DFT results

[PBEsol] CdBiAsO5 (space group P-1), +1.5% biaxial strain in the (001) plane (remark: doubtful): hole mass (harmonic mean over directions) = 2.590 m_e
[MACE-MPA-0 (machine-learned potential)] Sr2ScNbO6 (space group C2/m): shear modulus (Hill average) = 75.38 GPa, Young's modulus (Hill average) = 192.3 GPa, Poisson's ratio (Hill average) = 0.275, longitudinal speed of sound in a polycrystal = 6.971 km/s, transverse speed of sound in a polycrystal = 3.881 km/s, elastic Debye temperature = 539.4 K
[PET-OMat-S (machine-learned potential)] Zr3Pt4Sb4 (space group I-42m): shear modulus (Hill average) = 53.58 GPa, Young's modulus (Hill average) = 139.3 GPa, elastic constant C11 = 172.4 GPa, elastic constant C12 = 82.32 GPa, elastic constant C13 = 92.22 GPa, elastic constant C33 = 168.0 GPa
[PET-MAD-S 1.6 (machine-learned potential)] YAu4Ag2 (space group I4/mmm): lowest optical phonon at the zone centre (negative if imaginary) = 46.02 cm⁻¹
[HISS] C2N2Se4 (space group P2_1/c): theoretical smallest direct gap = 3.252 eV
[r2SCAN] molybdenum diphosphide (space group Cmc2_1), at 6 GPa: theoretical band gap = 0.00 eV [expt.: MoP2 (orthorhombic Cmc21) at ambient pressure: band gap 0 eV (metallic, no gap)]
[r2SCAN] SbAl2NAs2 (space group Imm2): energy of formation = -0.17 eV per atom
[LDA] Ba2Ca2ZnCu (space group Amm2): density of states within about 0.2 eV of the Fermi level = 1.019 states/eV per atom
[rVV10] C4H10N2O4 (space group P2_1/c): volume = 8.4 Å³ per atom [expt.: volume 7.75 Å³/atom (323 K, diffraction)]
[HSE06] V4WC4N (space group R-3m): density of states within about 0.2 eV of the Fermi level = 0.407 states/eV per atom
[HSE06] SnGe5Se5Te (space group P2/m), at 1 GPa: theoretical band gap = 0.00 eV
[HSE03] spinel cadmium thiochromite: net moment = 0.86 μB per atom [expt.: net moment 0.857 μB/atom (at 2 K, by SQUID magnetometry, on a single crystal)]
[GFN1-xTB (tight binding)] Ge5Si4C (space group Imm2), -0.5% biaxial strain in the (001) plane: density of states within about 0.2 eV of the Fermi level = 0.057 states/eV per atom, energy relative to the unstrained cell = 0.521 meV/atom, mean in-plane stress, positive in tension = -0.736 GPa
[PBEsol] ordered Ga0.5Al0.5P0.5As0.5 (space group Pmm2), +2.25% biaxial strain in the (100) plane: theoretical smallest direct gap = 1.123 eV
[PET-OMAD-S (machine-learned potential)] NaSbSeTe (space group R3m): lowest optical phonon at the zone centre (negative if imaginary) = 71.94 cm⁻¹
[r2SCAN] monoclinic Cu2SiS3 (space group Cc), +3% biaxial strain in the (001) plane: theoretical band gap = 1.51 eV [expt.: unstrained Cu2SiS3 (Cc): band gap 2.56 eV (powder)]
[HSE06] USiS (space group P4/nmm): theoretical band gap = 0.00 eV
[Stillinger-Weber (force field)] CdHg3STe3 (space group Amm2) (remark: without LO-TO splitting): top optical phonon = 334 cm⁻¹
[MACE-MPA-0 (machine-learned potential)] AlTaN2O (space group P4mm), at 10 GPa (remark: doubtful: it relaxed to a cell whose proportions differ from the given one's by over 8%): elastic constant C44 = 56.86 GPa, Poisson's ratio (Hill average) = 0.304, longitudinal speed of sound in a polycrystal = 6.875 km/s, transverse speed of sound in a polycrystal = 3.651 km/s, elastic Debye temperature = 523.5 K
[HSE06] LiHfIrGe (space group F-43m): volume = 14.9 Å³ per atom
[r2SCAN] Fe2Cu4InGa (space group P4/mmm), on the lattice of Fe2Rh4InGa: net moment = 0.78 μB per atom
[PBEsol] In5GaP6 (space group P3m1), -2% biaxial strain in the (0001) plane: energy relative to the unstrained cell = 9.055 meV/atom, mean in-plane stress, positive in tension = -3.029 GPa
[HSE06] Ag3AuTe2 (space group I4132): theoretical band gap = 0.63 eV [expt.: band gap 0.58 eV (cubic petzite, powder, 300 K, UV-Vis-NIR diffuse reflectance)]
[r2SCAN] YbPd2Pt (space group P4/mmm), +1.6% biaxial strain in the (001) plane (remark: doubtful: the average over energy may be far from the value at the Fermi level itself, and can even change the other way): density of states within about 0.2 eV of the Fermi level = 4.578 states/eV per atom
[MN12-SX] CaAgAuGeS4 (space group C2): theoretical smallest direct gap = 1.254 eV
[GW (G0W0 from r2SCAN)] ordered CdS0.2Te0.8 (space group Imm2): theoretical band gap = 1.57 eV
[PBEsol] Cr7Ga (space group I4/mmm) (remark: doubtful): bulk modulus = 135 GPa
[MACE-MPA-0 (machine-learned potential)] SrFe7O12 (space group Im-3): longitudinal speed of sound in a polycrystal = 6.740 km/s, transverse speed of sound in a polycrystal = 3.359 km/s, elastic Debye temperature = 506.3 K
[PBEsol] In3Al3As4P2 (space group Cm): mean electron mass = 0.09 electron masses
[HSEsol] Pd12In3Sn (space group P4/mmm), on the lattice of Ag12In3Sn: theoretical band gap = 0.00 eV
[evGW0@r2SCAN] MgBe3Se4 (space group P-43m): theoretical band gap = 4.24 eV
[Tersoff (force field)] Si7C (space group Pm): volume = 17.0 Å³ per atom